First-principles data

At the DFT-PBEsol level, the hafnium tungsten titanium silicide HfWTi2Si4 in Pm, #6 shows a density of states within about 0.2 eV of the Fermi level of 0.563 states/eV per atom. At the PBE0 level, WS2 (tungsten disulfide) in P63/mmc, #194 (biaxial ε_∥ = -3%, (0001) plane) shows a calculated smallest direct gap of 3.574 eV. When unstrained WS2 (P63/mmc) is measured, the smallest direct gap is 1.97 eV (spectroscopic ellipsometry). According to PBE+D3(BJ), SnWS2Se2 in Cm, #8 has a volume of 21.8 Å³/atom. At the rev-vdW-DF2 level, WMoSeTe3 in P3m1 (at 1 GPa) shows a lowest optical phonon at the zone centre (negative if imaginary) of 27.92 cm⁻¹. According to PBE+D3(BJ), SnReS3Se in P3m1 (+1.5% biaxial strain in the (0001) plane) has a volume of 20.7 Å³/atom. At the PBE+D3(BJ) level, ordered Sn0.5Ge0.5S0.5Se1.5 in Pm, #6 (biaxial ε_∥ = +2.4%, (001) plane) shows a volume of 23.3 Å³/atom. According to DFT-PBEsol, intermetallic Ta3Mn3Al2 in R3m, #160 (remark: doubtful) has a calculated band gap of 0.00 eV. At the DFT-PBEsol level, ordered Zr0.5Ti0.5CoBi in P-4m2, #115 (same cell size and shape as ZrTiCo2Sb2) shows a lowest optical phonon at the zone centre (negative if imaginary) of 80.72 cm⁻¹. According to PET-OMAD-S (machine-learned potential), intermetallic Zr2Ni in I4/mcm, #140 (under an applied pressure of 2 GPa) (remark: without LO-TO splitting) has a highest zone-center phonon of 237 cm-1. At the DFT-PBEsol level, an atomically thin sheet of GeSe (germanium selenide) (uniaxially strained by +2.4% along a shortest lattice vector) shows an ionization potential of 4.39 eV. At the DFT-PBE level, the lead zirconium tin oxide Pb2ZrSnO6 in Cm, #8 shows a mean distance from the Sn site to its 4 nearest neighbours of 2.071 Å. At the DFT-PBEsol level, ε-cobalt monosilicide (biaxial ε_∥ = -3%, (001) plane) shows a density of 7.091 g/cm³, a mean distance to the nearest neighbour of 2.254 Å, a shortest distance from Si to its first shell of neighbours of 2.254 Å, a longest distance from Si to its first shell of neighbours of 2.738 Å and a strain normal to the (001) plane of 2.661 %. Experimentally, unstrained CoSi (cubic, P213) has a density of 6.65 g/cm³. At the PET-OMAD-S (machine-learned potential) level, HfO2 (hafnium oxide) in P42/nmc, #137 (biaxial ε_∥ = -2%, (001) plane) shows a lowest optical phonon at the zone centre (negative if imaginary) of 111.1 cm⁻¹. According to DFT-PBE, intermetallic Co2FeAl in Cmmm, #65 has a magnetic moment of 1.20 μB/atom. When Co2FeAl (Fm-3m) is measured, the saturation moment per atom is 1.32 μB (low temperature compared to Tc, SQUID magnetometry). At the optB88-vdW level, ordered W0.5Mo0.5Te2 in P-6m2, #187 shows a lowest optical phonon at the zone centre (negative if imaginary) of 19.06 cm⁻¹. At the PBE+D3(BJ) level, the zirconium platinum selenide ZrPtSe4 in P2/m, #10 (-1.5% strain applied along the [100] axis) shows a calculated band gap of 0.00 eV. According to hybrid DFT (HSE06), an atomically thin sheet of GeSSe (strained +3% along both in-plane axes) (remark: doubtful) has an electron affinity of 5.91 eV. According to LDA (VWN), zinc-blende ZnO ((111)-plane biaxial strain: +3%, cell clamped out of plane) has an electron effective mass of 0.10 m_e. As measured, unstrained ZnO (wurtzite, P63mc) has an electron mass of 0.28 m_e (isotropic). According to SevenNet-l3i5 (machine-learned potential), α-quartz SiO2 in P3221 has an energy relative to the I-4m2 structure of -20.93 meV/atom. According to DFT-PBE, In2AlN3 in I-4m2 has a lattice constant a of 3.402 Å, a lattice constant c of 14.57 Å, a density of 5.882 g/cm³ and a mean distance to the nearest neighbour of 2.056 Å. According to DFT-PBEsol, vacancy-ordered double perovskite cesium hexachlorostannate has a lowest optical phonon at the zone centre (negative if imaginary) of 51.30 cm⁻¹. According to EAM (force field), D023 zirconium trialuminide in I4/mmm, #139 (under an applied pressure of 5 GPa) has a volume of 17.4 Å³/atom. In the lab, ZrAl3 (I4/mmm) at ambient pressure shows a volume of 17.28 Å³/atom (diffraction). At the PET-OMat-S (machine-learned potential) level, ordered SrZr0.5Ti0.5O3 in Amm2, #38 shows a volume of 13.7 Å³/atom. According to DFT-PBE, MnS (manganese sulfide) in R-3m, #166 (same cell size and shape as MnSe) has a highest zone-centre vibration of the computed cell of 233.7 cm⁻¹ and a largest spin moment on one atom of 4.303 μB. In experiments on unstrained MnS (Fm-3m), the ordered moment is 4.54 μB (powder, for Mn, 4.2 K, neutron diffraction).